{"formula": "Sb₄As₂SeS₂", "sg": "P1, #1", "case": "P1 order", "xc": "PET-OMAD-S (machine-learned potential)", "V/N [A^3/atom]": 26.9}
{"formula": "Nb₄Co₃Ni₃Ga₂", "sg": "Pm, #6", "xc": "DFT (r2SCAN)", "average Ga-site bond length (6 nearest neighbors) [Å]": 2.405}
{"formula": "Na₄SeO₅", "sg": "I4, #79", "xc": "MACE-MPA-0 (machine-learned potential)", "remark": "without LO-TO splitting", "highest phonon wavenumber at q = 0 (without LO–TO splitting) [cm^-1]": 690}
{"formula": "MnGa₂Al₆", "sg": "P6̄2m, #189", "case": "P-62m order with 67% unlike pairs", "xc": "DFT-LDA", "remark": "not the ground state; doubtful", "electronic DOS in a window of about ±0.4 eV centered on the Fermi energy [states/eV per atom]": 0.448}
{"formula": "NiCo2Pd", "sg": "P3m1", "xc": "hybrid DFT (HSE06)", "remark": "doubtful: it includes the strain energy of another functional's geometry", "enthalpy of formation [eV/atom]": -0.06}
{"formula": "Hf₂TiSiC₄", "sg": "P3m1, #156", "case": "P3m1 order with 40% unlike pairs", "xc": "hybrid DFT (HSE06)", "theoretical VBM–CBM gap [eV]": 1.71}
{"formula": "uranium digermanide (UGe₂)", "sg": "Cmmm, #65", "case": "+4.5% biaxial strain in the (100) plane", "xc": "PET-OMat-S (machine-learned potential)", "energy relative to the unstrained structure [meV per atom]": 31.84, "average in-plane stress (tensile positive) [GPa]": 5.349}
{"formula": "TiV₃SSe₇", "sg": "Pm, #6", "xc": "r2SCAN+D3(BJ)", "electronic DOS in a window of about ±0.4 eV centered on the Fermi energy [states/eV per atom]": 0.272, "spin polarisation in the vicinity of the Fermi level [%]": 55.51, "maximum local spin moment [μB]": 1.135}
{"formula": "Ca₅Ag₄Al", "sg": "P4/mmm, #123", "xc": "DFT (r2SCAN)", "elastic tensor component C44 [GPa]": 26.06, "polycrystalline Poisson's ratio ν (Hill average)": 0.288, "longitudinal sound velocity v_l (polycrystalline) [km/s]": 3.930, "polycrystalline shear wave velocity [km/s]": 2.143, "Θ_D (elastic) [K]": 242.8}
{"formula": "Mg₂Zn₂S₃Te", "sg": "R3m, #160", "xc": "MACE-MPA-0+D3(BJ) (machine-learned potential)", "elastic tensor component C11 [GPa]": 75.60, "elastic tensor component C12 [GPa]": 42.88, "elastic tensor component C13 [GPa]": 37.32, "elastic tensor component C33 [GPa]": 110.2, "elastic tensor component C44 [GPa]": -3.89}
{"formula": "Ga₃PBi₂", "sg": "P4/mmm, #123", "xc": "DFT (r2SCAN)", "enthalpy of formation [eV/atom]": 0.27}
{"formula": "Cr₃Sn", "sg": "Pm3̄n, #223", "xc": "DFT (PBEsol)", "B_0 [GPa]": 217}
{"formula": "Mg₂PbZnTe₄", "sg": "Pm, #6", "case": "+1.5% uniaxial strain along [100]", "xc": "TPSSh", "theoretical VBM–CBM gap [eV]": 1.20}
{"formula": "indium monosulfide (InS)", "sg": "P6₃/mmc, #194", "case": "at 2 GPa", "xc": "rev-vdW-DF2", "V/N [A^3/atom]": 25.3, "measured": "InS (Pnnm) at ambient pressure: volume = 23.29 Å³/atom (diffraction)"}
{"formula": "Pb₂Sn₂MgTe₅", "sg": "R3m, #160", "xc": "DFT (PBEsol)", "V/N [A^3/atom]": 31.0}
{"formula": "CaAs", "sg": "P6₃/mmc, #194", "case": "started as wurtzite", "xc": "DFT (r2SCAN)", "electronic DOS in a window of about ±0.2 eV centered on the Fermi energy [states/eV per atom]": 1.502, "average electron speed at the Fermi level [10⁵ m/s]": 2.082, "total energy with respect to the P6̄2m structure [meV per atom]": 547.7}